DFT results

formula & symmetry & system & functional & remark & result & experiment \\
\hline
cubic NbNi$_7$ & #225 & - & r²SCAN & - & density of electronic states g(E) within roughly 0.2 eV on either side of the Fermi level 0.882 states/eV per atom; spin polarisation near the Fermi level -72.24 %; largest local spin magnetic moment μ$_{spin}$ 0.955 μB & - \\
trigonal SnSiTe$_3$ & #162 & +0.75% biaxial strain in the (0001) plane & mTASK & - & density of electronic states g(E) within roughly 0.2 eV on either side of the Fermi level 0.357 states/eV per atom & - \\
rhombohedral Nb$_4$GaC$_2$ & #166 & +1% uniaxial strain along [11-20] & GGA-PBEsol & - & calculated E$_g$ 0.00 eV & - \\
monoclinic C$_5$FeO$_5$ & #15 & - & r2SCAN+D3(BJ) & - & a-axis length 11.52 Å; lattice parameter b 6.652 Å; c-axis length 9.097 Å; density 1.966 g cm⁻³; average nearest-neighbor distance 1.201 Å; ∠(a, c) of the conventional cell 108.3 degrees & a = 11.71, b = 6.8, c = 9.28 Å (X-ray diffraction, on the paper's own axes) \\
trigonal NbMoAlC & #164 & - & MS0 & - & volume 13.8 A^3/atom & - \\
rhombohedral Na$_2$O & #166 & - & SevenNet-0 (machine-learned potential) & - & bulk modulus 19 GPa & Na2O (Fm-3m): bulk modulus = 55.6 GPa (synchrotron powder X-ray diffraction in a diamond anvil cell) \\
cubic BaTlO$_3$ & #221 & - & GGA-PBEsol & - & ν (Hill average) 0.290; isotropic aggregate V$_P$ 4.609 km/s; transverse sound velocity v$_t$ of the polycrystalline aggregate 2.506 km/s; Debye temperature from elastic constants 332.9 K & - \\
V5CN4 & R-3m & - & LDA & - & density of electronic states g(E) within roughly 0.2 eV on either side of the Fermi level 0.761 states/eV per atom & - \\
cubic Ba$_2$ZnSeO$_6$ & #225 & - & r²SCAN & - & volume 12.7 A^3/atom & - \\
orthorhombic Cd$_3$HgS$_2$Te$_2$ & #25 & - & Stillinger-Weber (force field) & - & G$_{VRH}$ 23.37 GPa; aggregate Young's modulus Y (VRH) 60.57 GPa; ν (Hill average) 0.296; isotropic aggregate V$_P$ 3.633 km/s; transverse sound velocity v$_t$ of the polycrystalline aggregate 1.956 km/s; Debye temperature from elastic constants 211.3 K & - \\
hexagonal BeSe & #194 & at 2 GPa & HSE & - & calculated E$_g$ 1.04 eV & BeSe (F-43m) at ambient pressure: band gap = 4.2 eV \\
tetragonal LuOI & #129 & - & r2SCAN+D3(BJ) & - & elastic stiffness constant C$_{33}$ 32.24 GPa; elastic stiffness constant C$_{44}$ 11.25 GPa; ν (Hill average) 0.226 & - \\
Sc2InGaN4 & Ima2 & at 2.5 GPa & HSE & - & calculated smallest direct gap 3.171 eV & - \\
B19 MoRh & #51 & -1.2% uniaxial strain along [100] & v2-sregTM & - & density of electronic states g(E) within roughly 0.2 eV on either side of the Fermi level 0.822 states/eV per atom; mean Fermi speed 4.913 10⁵ m/s & - \\
O1-NiO2 & P-3m1 & +0.8% uniaxial strain along [1-100] & optB88-vdW & doubtful: it relaxed to a cell whose proportions differ from the given one's by over 8% & hole conductivity effective mass (directional harmonic mean) 3.313 m_0; energy difference ΔE with respect to the unstrained lattice 0.599 meV atom⁻¹; stress along the uniaxial loading direction (positive for tension) 2.462 GPa & - \\
monoclinic C$_6$H$_{18}$Cl$_4$P$_2$Si & #14 & at 1 GPa & HSE06+D3 & - & longest H–X distance (X = first-shell neighbor) 1.091 Å; change in cell volume -6.540 % & - \\